Compound & Symmetry & System & measured & Method & Result \\
\hline
W3MoO12 & No. 99 & - & - & DFT-PBEsol & unit-cell parameter a 5.321 Å; lattice parameter c 7.876 Å \\
Ti6Ni16Ge7 & Fm-3m & Hf substituting for Ti, 1 in 6 & - & DFT-PBEsol & unit-cell parameter a 11.29 Å; mean dopant–neighbour distance over the 17 closest atoms 2.936 Å; lattice volume change on a per-atom basis 0.986 % \\
NbWTe4 & No. 8 & - & - & PBE+D3(BJ) & unit-cell parameter a 13.52 Å; b-axis lattice constant 3.585 Å; lattice parameter c 6.195 Å \\
LiV2O5 & Pnma & Ti substituting for V (8-fold site), 1 in 8 & - & DFT-r2SCAN & unit-cell parameter a 7.555 Å; b-axis lattice constant 6.601 Å; lattice parameter c 7.523 Å; average nearest-neighbor distance at the doped site 1.730 Å; lattice volume change on a per-atom basis 0.195 % \\
Y2Ni2Ge & No. 71 & - & - & DFT-r2SCAN & unit-cell parameter a 4.123 Å; b-axis lattice constant 5.249 Å; lattice parameter c 8.380 Å; ρ 6.735 g/cm³; mean NN distance 2.641 Å; shortest interatomic contact 2.479 Å \\
Ir3Al4 & No. 12 & - & - & DFT-PBE & unit-cell parameter a 12.04 Å; b-axis lattice constant 4.124 Å; lattice parameter c 5.061 Å; ρ 9.332 g/cm³; mean NN distance 2.529 Å; angle β between the conventional lattice vectors a and c 104.3 degrees \\
Zr & No. 63 & calcium at a substitutional site, 6.25% Ca-doped, under -1.5% (10-10) epitaxial strain & - & DFT-PBE & unit-cell parameter a 3.174 Å; b-axis lattice constant 5.742 Å; lattice parameter c 5.096 Å; mean dopant–neighbour distance over the 12 closest atoms 3.249 Å; lattice volume change on a per-atom basis 0.955 % \\
MgMn2O4 & No. 70 & tin dopant on a manganese site, 1/8 substitution & - & DFT-PBEsol & unit-cell parameter a 8.142 Å; b-axis lattice constant 8.264 Å; lattice parameter c 9.178 Å; mean dopant–neighbour distance over the 4 closest atoms 2.065 Å; lattice volume change on a per-atom basis 2.830 % \\
Cr3Ga & No. 223 & - & a = 4.65 Å (A15) & DFT-PBEsol & unit-cell parameter a 4.535 Å \\
ScAlAs2 & No. 166 & germanium dopant on an aluminum site, 1/7 substitution & - & DFT-PBE & unit-cell parameter a 3.816 Å; lattice parameter c 18.97 Å; mean dopant–neighbour distance over the 6 closest atoms 2.746 Å; lattice volume change on a per-atom basis 1.251 % \\
CuAu-ordered Ga2AsSb & - & - & - & DFT-r2SCAN & unit-cell parameter a 4.174 Å; lattice parameter c 5.903 Å \\
SD-Li2PNO2 & - & - & a = 9.069, b = 5.4, c = 4.686 Å (powder X-ray diffraction, on the paper's own axes) & DFT-r2SCAN & unit-cell parameter a 9.017 Å; b-axis lattice constant 5.383 Å; lattice parameter c 4.699 Å \\
Zn2SSe & No. 156 & arsenic dopant on a selenium site, 16.7% As-doped, under +3% (0001) epitaxial strain & - & DFT-PBEsol & unit-cell parameter a 3.997 Å; lattice parameter c 6.285 Å; mean dopant–neighbour distance over the 4 closest atoms 2.412 Å; lattice volume change on a per-atom basis 0.311 % \\
TiCo2Al & No. 123 & - & - & DFT-PBEsol & unit-cell parameter a 2.923 Å; lattice parameter c 5.602 Å; ρ 6.684 g/cm³; mean NN distance 2.494 Å; shortest interatomic contact 2.491 Å \\
WGeSi & I4mm & V substituting for W, 11.1% V & - & DFT-PBEsol & unit-cell parameter a 3.249 Å; lattice parameter c 8.010 Å; mean dopant–neighbour distance over the 10 closest atoms 2.633 Å; lattice volume change on a per-atom basis -0.506 % \\
TaNb4N5 & No. 187 & bismuth dopant on a niobium site (site 1 of 2), doped with 8.33% bismuth & - & DFT-PBEsol & unit-cell parameter a 2.953 Å; lattice parameter c 14.47 Å; mean dopant–neighbour distance over the 6 closest atoms 2.423 Å; lattice volume change on a per-atom basis 2.609 % \\
Cd2MgS3 & P3m1 & - & - & DFT-PBEsol & unit-cell parameter a 4.086 Å; lattice parameter c 9.973 Å \\
RuSi & No. 19 & aluminum dopant on a silicon site, +1.5% (001) epitaxial strain, dopant fraction 1/16 & - & DFT-PBEsol & unit-cell parameter a 4.623 Å; b-axis lattice constant 4.760 Å; lattice parameter c 4.760 Å; mean dopant–neighbour distance over the 13 closest atoms 2.721 Å; lattice volume change on a per-atom basis 0.102 % \\
GaAlO3 & No. 8 & tin dopant on a gallium site (6-fold site), doped with 16.7% tin & - & DFT-PBEsol & unit-cell parameter a 12.22 Å; b-axis lattice constant 3.022 Å; lattice parameter c 5.777 Å; mean dopant–neighbour distance over the 6 closest atoms 2.153 Å; lattice volume change on a per-atom basis 4.060 % \\
CaPdPb & No. 189 & - & a = 7.845, c = 3.883 Å (diffraction) & DFT-r2SCAN & unit-cell parameter a 7.925 Å; lattice parameter c 3.861 Å \\
Nb2WVO8 & No. 10 & fluorine dopant on an oxygen site (next to 1 Nb and 2 V), doped with 12.5% fluorine & - & DFT (LDA) & unit-cell parameter a 4.882 Å; b-axis lattice constant 2.751 Å; lattice parameter c 9.718 Å; mean dopant–neighbour distance over the 3 closest atoms 2.102 Å; lattice volume change on a per-atom basis 1.002 % \\
HfTiSi4 & No. 38 & - & - & DFT-PBEsol & unit-cell parameter a 3.598 Å; b-axis lattice constant 3.585 Å; lattice parameter c 13.88 Å \\
chalcopyrite CdSnAs2 & - & - & a = 6.094, c = 11.918 Å (chalcopyrite, x-ray diffraction), density = 5.72 g/cm³ (chalcopyrite) & DFT-PBEsol & unit-cell parameter a 6.109 Å; lattice parameter c 12.01 Å; ρ 5.644 g/cm³; mean NN distance 2.628 Å; shortest interatomic contact 2.626 Å \\
Cd5ZnS5Se & P3m1 & - & - & DFT-r2SCAN & unit-cell parameter a 4.123 Å; lattice parameter c 20.34 Å \\
α-SnO & - & fluorine dopant on an oxygen site, 1/16 substitution & - & r2SCAN+D3(BJ) & unit-cell parameter a 3.794 Å; lattice parameter c 4.697 Å; mean dopant–neighbour distance over the 4 closest atoms 2.369 Å; lattice volume change on a per-atom basis -1.840 % \\
half-Heusler TiCoAs & - & - & - & DFT-PBE & unit-cell parameter a 5.606 Å; ρ 6.850 g/cm³; mean NN distance 2.428 Å; average distance d_avg from As to the 4 nearest atoms 2.428 Å \\
In3AlGa2S3Se3 & - & sheet & - & DFT-PBEsol & unit-cell parameter a 6.530 Å; height difference Δz between the highest and lowest atoms 5.017 Å \\
CaGe2 & P-3m1 & - & - & DFT-PBE & unit-cell parameter a 4.061 Å; lattice parameter c 4.987 Å; ρ 4.321 g/cm³; mean NN distance 2.733 Å; average distance d_avg from Ge to the 3 nearest atoms 2.570 Å \\
YTaO4 & P21 & - & YTaO4 (phase not stated): density = 7.5 g/cm³ (Nb-activated phosphor) & DFT-PBEsol & unit-cell parameter a 5.134 Å; b-axis lattice constant 5.176 Å; lattice parameter c 5.337 Å; ρ 7.889 g/cm³; mean NN distance 2.033 Å; angle β between the conventional lattice vectors a and c 97.64 degrees \\
CoNiSi4 & R-3m & - & - & DFT-PBEsol & unit-cell parameter a 3.770 Å; lattice parameter c 18.48 Å; ρ 5.037 g/cm³; mean NN distance 2.289 Å; shortest interatomic contact 2.274 Å \\
MoWS4 & No. 187 & with -1% equibiaxial strain applied parallel to (0001) & - & PBE+D3(BJ) & unit-cell parameter a 3.119 Å; lattice parameter c 12.14 Å \\
Hg2Zn4S5Se & No. 8 & - & - & DFT-PBEsol & unit-cell parameter a 6.807 Å; b-axis lattice constant 3.930 Å; lattice parameter c 19.62 Å \\